Calculated properties

r²SCAN predicts that Co11Ga24P (I4/mmm) has a calculated band-gap energy of 0.0 eV.

r²SCAN gives hexagonal perovskite Ba₃MgIr₂O₉ a largest local moment of 0.34 μB, a saturation magnetic polarisation J_s of 0.00 T, an absolute spin polarisation at the Fermi level of 0.00 % and a FM stabilisation energy against the most favourable competing order of -17 meV per magnetic atom.

r²SCAN predicts that Na₂MgSiO₄ (No. 7) has a calculated smallest direct gap of 4.66 eV.

HSE predicts that Sr₂CrZrO₆ (No. 87) has a calculated band-gap energy of 2.1 eV.

r²SCAN gives the (011̄5) surface of Fe₆Co (No. 166) a surface energy of 2.6 J m-2.

r²SCAN gives TiIn (P4/mmm) a G-modulus of 57 GPa and a Young's modulus (Y) of 143 GPa.

r²SCAN gives dilute-limit Nb incorporation in Hf₃ZrN (No. 8) a solution energy of Nb relative to its pure element of 0.45 eV, an enthalpy of dissolution per Nb atom at saturation of 0.45 eV and a misfit volume of Nb of -4.5 Å3.

In the lab, GaNbO4 (C2) shows a volume of 12.59 Å³/atom (diffraction). r²SCAN gives GaNbO₄ (No. 65) a V/N of 11 Å³ per atom.

r2SCAN+rVV10 predicts that La2TeI2 (R-3m) has a ΔH_f of -1.7 eV atom⁻¹.

HSE predicts that Y₃SbO₇ (No. 63) has a calculated smallest direct gap of 5.13 eV and a calculated band gap in the presence of spin-orbit coupling of 4.86 eV.

r²SCAN gives the (100) surface of Mg₁₅CdGa₈P₈N₃₂ (No. 1) a surface energy of 1.4 J m-2.

HSE predicts that Zn₈In₈SbP₇S₈ (No. 1) has a magnetization M of 0.0 Bohr magnetons per atom.

r²SCAN gives Rh₇B₃ (No. 186) a ΔH_f of -0.3 eV atom⁻¹.

r²SCAN predicts that the (001) surface of Zr2MoIn (P4/mmm) (remark: on the Zr side of (001), N next to Zr, H to Mo and Zr) has an E_ads(dissociated NH₃, adjacent fragments, r2SCAN) of -2.33 eV.

r²SCAN gives the (100) surface of Pd6Pt3Ga (P21/m) a surface energy of 1.7 J m-2.

G₀W₀@r2SCAN predicts that K2NaBP2 (C2/m) (start: r²SCAN) has a minimum direct band gap E_g (G0W0 on r2SCAN) of 3.28 eV and a r2SCAN-based G0W0 direct–fundamental gap difference of 0.09 eV.